Simulation summary

Hf2Ge (I4/mcm) by PBEsol (remark: without LO-TO splitting) → highest optical phonon frequency at Γ 260 cm-1
IrCuAl4 (I422, #97) by PBEsol (remark: without LO-TO splitting) → highest optical phonon frequency at Γ 347 cm-1
ordered ZnS0.5Se0.5 (P3m1, #156) by PBEsol (remark: without LO-TO splitting) → highest optical phonon frequency at Γ 304 cm-1
WTa2Pt (P4/mmm) by EAM (force field) (remark: doubtful: it relaxed to a cell whose proportions differ from the given one's by over 8%; without LO-TO splitting) → highest optical phonon frequency at Γ 172 cm-1
half-Heusler LiAlSi, (110) biaxial strain, ε∥ = +2%, ε⊥ = 0 by MACE-MPA-0 (machine-learned potential) (remark: without LO-TO splitting) → highest optical phonon frequency at Γ 330 cm-1
ZrPtGe (F-43m) by SCAN (remark: without LO-TO splitting) → highest optical phonon frequency at Γ 221 cm-1
Li2O (dilithium oxide) (Fm-3m, #225) by PBEsol (remark: without LO-TO splitting) → highest optical phonon frequency at Γ 539 cm-1; vs measured: highest zone-centre phonon = 520 cm⁻¹ (antifluorite, powder, Raman spectroscopy)
BAlN2 (P-4m2) by PET-OMAD-S (machine-learned potential) (remark: without LO-TO splitting) → highest optical phonon frequency at Γ 922 cm-1
NbC (niobium(IV) carbide) (P63/mmc, #194) by PET-OMAD-S (machine-learned potential) (remark: without LO-TO splitting) → highest optical phonon frequency at Γ 714 cm-1
cubic BAs (F-43m), +1.2% uniaxial strain along [111] by PBEsol (remark: without LO-TO splitting) → highest optical phonon frequency at Γ 689 cm-1; vs measured: unstrained BAs (zinc blende, F-43m): highest zone-centre phonon = 698 cm⁻¹ (single crystal, 294 K, Raman spectroscopy)
LiNO3 (lithium nitrate) (R-3c, #167), +2.4% (0001) biaxial strain by PBEsol (remark: without LO-TO splitting) → highest optical phonon frequency at Γ 1402 cm-1; vs measured: unstrained LiNO3 (R-3c): highest zone-centre phonon = 1385 cm⁻¹ (single crystal, polarized Raman spectroscopy)
BAl2P2As (P3m1, #156) by PET-MAD-S 1.6 (machine-learned potential) (remark: without LO-TO splitting) → highest optical phonon frequency at Γ 690 cm-1
ordered Mg0.5Zn0.5O (R3m, #160), +1.5% (0001) biaxial strain by rigid-ion Morse (force field) (remark: without LO-TO splitting) → highest optical phonon frequency at Γ 635 cm-1
L11 PtCu (R-3m), +2% biaxial strain in the (0001) plane by PET-MAD-S 1.6 (machine-learned potential) (remark: without LO-TO splitting) → highest optical phonon frequency at Γ 248 cm-1
cubic Na3Sb (Fm-3m) by PET-OMAD-S (machine-learned potential) (remark: without LO-TO splitting) → highest optical phonon frequency at Γ 163 cm-1
BeTe (F-43m), +1.5% biaxial strain in the (001) plane by PBEsol (remark: without LO-TO splitting) → highest optical phonon frequency at Γ 461 cm-1; vs measured: BeTe (F-43m): highest zone-centre phonon = 461 cm⁻¹ (film, Raman scattering)